Computed values

monoclinic AcLaTl₂Se₄ (space group P2/m) by hybrid DFT (HSE06) → volume 33.6 Å³/atom
hexagonal GeP (space group P6̄m2) by rev-vdW-DF2 → volume 17.7 Å³/atom; vs observed: GeP (C2/m): volume 20.75 Å³/atom (90 K, diffraction)
cubic Ir₄N (space group Pm3̄m) by vdW-DF-cx → volume 13.2 Å³/atom
orthorhombic W₂MoSi (space group Ama2) by hybrid DFT (HSE06) → volume 14.6 Å³/atom
RbAlPH (space group P63mc), +1.5% biaxial strain in the (0001) plane by rev-vdW-DF2 → volume 22.3 Å³/atom
hexagonal TiAuIn (space group P6₃/mmc) by DFT-LDA → volume 17.6 Å³/atom
cubic BeCd₃Te₄ (space group P4̄3m) by Hartree-Fock+SOC → volume 34.4 Å³/atom
monoclinic ordered ScAl₀.₂₅Ga₀.₇₅ (space group Cm), at 20 gigapascals by DFT (PBEsol) → volume 16.0 Å³/atom
tetragonal MoPtZn (space group P4mm) by DFT-LDA → volume 14.1 Å³/atom
monoclinic CaMg₂S₃ (space group C2/m) by DFT-LDA → volume 18.4 Å³/atom
Cd2Hg3Te5 (space group R3m), -3% biaxial strain in the (0001) plane by r2SCAN+D3(BJ)-ATM+SOC → volume 33.5 Å³/atom
orthorhombic CaO₃ (space group Aea2) by DFT (PBEsol) → volume 11.9 Å³/atom
rhombohedral CaZnSi₂ (space group R3̄m) by DFT (r2SCAN) → volume 19.7 Å³/atom
cubic FrAt (space group Pm3̄m) by r2SCANh → volume 54.6 Å³/atom
monoclinic Ba₂CaO₃ (space group C2/c) by DFT (PBEsol) → volume 19.8 Å³/atom
tetragonal TiZrSn₂P₂ (space group P4mm) by DFT (r2SCAN) → volume 20.0 Å³/atom